r²SCAN with spin-orbit coupling, by independent particles and with the shift to HSE06's gap run on TlCl in Pm-3m, on the r2SCAN+rVV10 structure finished: high-frequency relative permittivity = 5.41; vs measured: electronic permittivity 5.1 (table mostly at 300 K)
LAK run on cubic silicon diphosphate in Pa-3 finished: computed band gap Eg = 6.66 eV
LAK run on La2O2Te in I4/mmm finished: formation energy per atom = -3.24 eV atom⁻¹
DFT-LDA run on cuprous thiocyanate in Pbca finished: formation energy per atom = 0.13 eV atom⁻¹
HSE06 hybrid DFT run on ZrIrSn in P-62c finished: atomic volume = 19.0 Å³/atom; vs measured: ZrIrSn (P-62m): volume 18.88 Å³/atom (diffraction)
r²SCAN+D3 run on monazite-type samarium(III) phosphate finished: atomic volume = 11.8 Å³/atom; vs measured: volume 11.85 Å³/atom (diffraction)
HSE06+D3 run on gallium(III) antimonide finished: computed minimum direct energy gap = 1.10 eV; vs measured: band gap 0.68 eV (zinc-blende, direct)
PBE+D3 run on Cs5P5Se12 in P-4 finished: a = 13.812 Å, cell length c = 7.534 Å; vs measured: a = 13.968, c = 7.546 Å (292 K, diffraction)